compound; space group; system; measured; functional; remark; result
Ca2NiN2 (calcium nickel nitride); C2/m, no. 12; +0.5% uniaxial strain along [010]; -; optB88-vdW; -; density of states N(E) averaged over approximately E_F ± 0.2 eV 0.380 states/eV per atom
Ir2Te (iridium telluride); P6_3/mmc, no. 194; -; -; MS0; -; density of states N(E) averaged over approximately E_F ± 0.2 eV 0.911 states/eV per atom
Y2Sc2BiTe3 (yttrium scandium bismuth telluride); Cmmm, no. 65; -; -; WC; -; density of states N(E) averaged over approximately E_F ± 0.2 eV 0.620 states/eV per atom
HfSn2Te6 (hafnium tin telluride); C2/m, no. 12; -1.5% uniaxial strain along [001]; -; rev-vdW-DF2; doubtful; density of states N(E) averaged over approximately E_F ± 0.2 eV 0.656 states/eV per atom
RaIrPdSe6 (radium iridium palladium selenide); P-6m2, no. 187; -; -; hybrid DFT (HSE06); doubtful: the cell's symmetry or starting geometry may have kept it from a lower structure; density of states N(E) averaged over approximately E_F ± 0.2 eV 0.316 states/eV per atom
Ca2TaO3 (calcium tantalum oxide); Immm, no. 71; at 8 GPa; -; mBEEF; -; density of states N(E) averaged over approximately E_F ± 0.2 eV 0.382 states/eV per atom
intermetallic VAu3; Pm-3m, no. 221; -; -; PBEsol+SOC; -; "density of states N(E) averaged over approximately E_F ± 0.2 eV 0.923 states/eV per atom; largest on-site spin moment 2.459 μB; largest magnitude of the atomic orbital moment μ_L 0.051 μB"
ordered CaAuAs0.5Sb0.5; P3m1, no. 156; -; -; SCAN; -; density of states N(E) averaged over approximately E_F ± 0.2 eV 0.084 states/eV per atom
NbCo2Si (niobium cobalt silicide); Fm-3m, no. 225; -; -; rSCAN; -; "density of states N(E) averaged over approximately E_F ± 0.2 eV 0.353 states/eV per atom; Fermi-surface average of v_F 4.363 10⁵ m/s; electron spin polarization in an energy window around E_F 75.69 %; largest on-site spin moment 1.373 μB"
Mn2FeZnC (manganese iron zinc carbide); P4/mmm, no. 123; -; -; DFT (PBEsol); doubtful; "density of states N(E) averaged over approximately E_F ± 0.2 eV 0.908 states/eV per atom; MAE per atom (> 0 for easy axis) 0.087 meV per atom; MAE per unit volume (positive for easy-axis anisotropy) 1.284 MJ/m³; atomic orbital magnetic moment (most magnetic element) 0.042 μB"
Zr3Se2; I4/mmm; at 3 GPa; -; rVV10; -; density of states N(E) averaged over approximately E_F ± 0.2 eV 0.443 states/eV per atom
USi3 (uranium silicide); Pm-3m, no. 221; +1.5% biaxial strain in the (001) plane, other dimensions held; -; hybrid DFT (HSE06); -; "density of states N(E) averaged over approximately E_F ± 0.2 eV 0.539 states/eV per atom; Fermi-surface average of v_F 4.822 10⁵ m/s; total energy per atom referenced to zero strain 6.723 meV per atom; mean biaxial stress (tension positive) 4.503 GPa"
Ba2IrO4 (barium iridium oxide); I4/mmm, no. 139; on the lattice of Sr2IrO4; -; DFT (PBEsol); -; "density of states N(E) averaged over approximately E_F ± 0.2 eV 0.436 states/eV per atom; modulus of rigidity (Hill average) 63.20 GPa; Hill-averaged Young's modulus 172.5 GPa; elastic stiffness constant C11 349.1 GPa; elastic stiffness constant C12 169.2 GPa; elastic stiffness constant C13 116.5 GPa"
intermetallic CrNiPd6; P4/mmm, no. 123; -; -; hybrid DFT (HSE06); not the ground state; "density of states N(E) averaged over approximately E_F ± 0.2 eV 0.780 states/eV per atom; electron spin polarization in an energy window around E_F -12.31 %; largest on-site spin moment 3.648 μB"
intermetallic W2CoNiAl4; P4mm, no. 99; -; -; vdW-DF3-opt1; -; density of states N(E) averaged over approximately E_F ± 0.2 eV 0.557 states/eV per atom
WC-type MoP; -; +1.2% shear strain between [11-20] and [0001]; -; DFT (r2SCAN); -; "density of states N(E) averaged over approximately E_F ± 0.2 eV 0.376 states/eV per atom; Fermi-surface average of v_F 6.349 10⁵ m/s; total energy per atom referenced to zero strain 1.144 meV per atom; shear stress 2.114 GPa"
intermetallic IrNi3; C2/m, no. 12; -; -; rMS-RPBEl; -; "density of states N(E) averaged over approximately E_F ± 0.2 eV 1.171 states/eV per atom; Fermi-surface average of v_F 2.650 10⁵ m/s; electron spin polarization in an energy window around E_F -29.84 %; largest on-site spin moment 0.763 μB"
intermetallic PtNi8; I4/mmm, no. 139; -; -; DFT (PBEsol); -; "density of states N(E) averaged over approximately E_F ± 0.2 eV 1.661 states/eV per atom; electron spin polarization in an energy window around E_F -74.65 %; largest on-site spin moment 0.661 μB"
NiSi2 (nickel silicide); Fm-3m, no. 225; +0.75% biaxial strain in the (001) plane; -; DFT (PBEsol); -; "density of states N(E) averaged over approximately E_F ± 0.2 eV 0.299 states/eV per atom; Fermi-surface average of v_F 6.642 10⁵ m/s; total energy per atom referenced to zero strain 0.506 meV per atom; mean biaxial stress (tension positive) 1.049 GPa"
MnFeSe2F2; Pm, no. 6; -; -; DFT-LDA; -; "density of states N(E) averaged over approximately E_F ± 0.2 eV 1.025 states/eV per atom; electron spin polarization in an energy window around E_F -32.34 %; largest on-site spin moment 3.748 μB"
Y3GeC; Pm-3m, no. 221; on the lattice of Y3SnC; -; DFT-LDA; -; density of states N(E) averaged over approximately E_F ± 0.2 eV 0.463 states/eV per atom
bcc Ge; -; -; -; DFT (PBEsol); -; "density of states N(E) averaged over approximately E_F ± 0.2 eV 0.486 states/eV per atom; Fermi-surface average of v_F 15.96 10⁵ m/s"
intermetallic PdRu; P-3m1, no. 164; -; -; r2SCAN+SOC; -; density of states N(E) averaged over approximately E_F ± 0.2 eV 1.271 states/eV per atom
Ti4SnC2Se; P-6m2, no. 187; -; -; SCAN; -; density of states N(E) averaged over approximately E_F ± 0.2 eV 0.427 states/eV per atom
WMoPt2; Cmmm; -; -; optB86b-vdW+SOC; -; density of states N(E) averaged over approximately E_F ± 0.2 eV 0.797 states/eV per atom
intermetallic Ag3Cu3Sn2; R3m, no. 160; at 6 GPa; -; DFT (PBEsol); -; density of states N(E) averaged over approximately E_F ± 0.2 eV 0.212 states/eV per atom
intermetallic Rh5PtNi4; P3m1, no. 156; -3.6% uniaxial strain along [0001], other dimensions held; -; DFT (PBEsol); doubtful; "density of states N(E) averaged over approximately E_F ± 0.2 eV 1.708 states/eV per atom; electron spin polarization in an energy window around E_F -2.38 %; largest on-site spin moment 0.747 μB; total energy per atom referenced to zero strain 18.88 meV per atom; longitudinal stress in uniaxial tension (+) or compression (−) -15.93 GPa"
intermetallic Rh5Al3; Cmmm, no. 65; on the lattice of Pd5Al3; -; SCAN+rVV10; -; density of states N(E) averaged over approximately E_F ± 0.2 eV 0.757 states/eV per atom
B20 MnGe; -; -; ordered moment 1.83 μB (B20 cubic, for Mn, 10 K, neutron powder diffraction); DFT-LDA; -; "density of states N(E) averaged over approximately E_F ± 0.2 eV 0.864 states/eV per atom; electron spin polarization in an energy window around E_F 8.44 %; largest on-site spin moment 1.743 μB"
Ga5N3Sb2; R3m; -; -; DFT (PBEsol); -; density of states N(E) averaged over approximately E_F ± 0.2 eV 0.271 states/eV per atom
intermetallic CaHgSn; P6_3/mmc, no. 194; on the lattice of CaZnSn; -; hybrid DFT (HSE06); -; density of states N(E) averaged over approximately E_F ± 0.2 eV 0.260 states/eV per atom
Ba2Au3Ge (barium gold germanide); Imm2, no. 44; -; -; DFT (r2SCAN); -; density of states N(E) averaged over approximately E_F ± 0.2 eV 0.460 states/eV per atom